DFT results

Tb₅Ag₂Sb(0 1 0) slab (Pna2₁, no. 33); r2SCAN+rVV10; work function: 2.87 eV
Li2CaMgAl2N4 (P-1); an estimate of Ce³⁺'s light (PBEsol ΔSCF and a learned potential's force constants, scaled to measurement); estimated Ce³⁺ 5d→4f emission energy: 1.63 eV
ZrSe (I4₁md, no. 109); r²SCAN; bulk elastic modulus: 127 GPa
Y₅Ge₃(11-22) slab (P6₃/mcm, no. 193); r²SCAN; work function: 3.24 eV
WCoSi (Ama2, no. 40); r²SCAN; spin polarization P of the electric current (P < 0 for minority spin): 0.00 %; smallest principal plasma frequency: 1.50 eV; highest Drude plasma frequency along any direction: 2.57 eV; product of bulk resistivity and electron mean free path: 36.6 10⁻¹⁶ Ω m²; minimum ρλ over the transport axes: 23.8 10⁻¹⁶ Ω m²; ρ × λ (worst-case axis): 58.2 10⁻¹⁶ Ω m²
YBi₁₅O₂₄(0 1 1) slab (Pm, no. 6); r2SCAN+rVV10 (remark: from the mean of two faces 0.5 eV apart; a learned potential puts a cut that couldn't be used 0.16 J/m² lower; the crystal distorts in a learned potential); EA (semi-local DFT): 4.09 eV; semilocal IP: 5.93 eV
Cu2ZnO4 (I41/amd); r2SCAN+U; ΔE_f: -0.88 eV atom⁻¹
Ir₂ReO₆ (P4₂/mnm, no. 136); r²SCAN; magnetic moment per atom: 0.00 μ_B/atom
Zr₆Si₁₁ (Amm2, no. 38); r²SCAN; magnetic moment per atom: 0.00 μ_B/atom
Ca3V2H4Si2O8 (I41/acd); r²SCAN; theoretical density: 3.12 g/cm3; energy above the lowest-energy combination of other phases: 64 meV/atom; cohesive energy of the solid: 5.31 eV atom⁻¹
BeAl₄P₄Se (Pmn2₁, no. 31), carriers: holes; HSE; HSE06 hole effective mass along the lightest direction: 0.29 m_e; largest principal hole effective mass (HSE06): 7.58 m_e; assured DOS mass m_d* for holes from HSE06: 0.99 m_e; hole Fermi surface complexity factor (HSE06): 2.1; assured N_v*K* for holes (HSE06): 2.1; HSE06 minimum direct VB1–VB2 splitting near the VBM: 0.05 eV
AlGeH3CO3 (R-3); HSE; theoretical band gap: 5.99 eV
CsAg (Fm-3m, no. 225); HSE; theoretical band gap: 1.24 eV
Sr₅Cu₁₂HgSi₆Se₂₄ (C2, no. 5); r2SCANh; magnetic moment per atom: 0.00 μ_B/atom
Cd₄ZnBe₃S₈ (P1, no. 1); G₀W₀@r2SCAN (with r2SCAN's spin-orbit coupling added); theoretical G0W0+SOC direct band gap: 3.75 eV; theoretical offset of the smallest direct gap above the band gap in G0W0 with SOC: 0.00 eV
Mg8AlSi7As16 (P-4), (100) surface; r²SCAN; surface energy σ: 0.73 J/m²